optB88-vdW gives a sheet of TaWS4 [Pmma] (1 layer) (remark: doubtful: it includes the strain energy of another functional's geometry) a ΔE_f of -1.0 eV atom⁻¹.

When Mn (I-43m) is measured, the volume is 12.21 Å³/atom (298 K, diffraction). DFT (PBEsol) predicts that epsilon-Mn has a mean atomic volume of 10 A^3/atom.

MACE-MPA-0 (machine-learned potential) gives NaLiTaNbO6 [R3] a mean atomic volume of 13 A^3/atom.

DFT (PBE) gives Zr substituting for Bi in a sheet of GeBiInTe4 (under +1% of biaxial strain in its plane, 1 in 4) (remark: doubtful) a workfunction of 4.5 eV.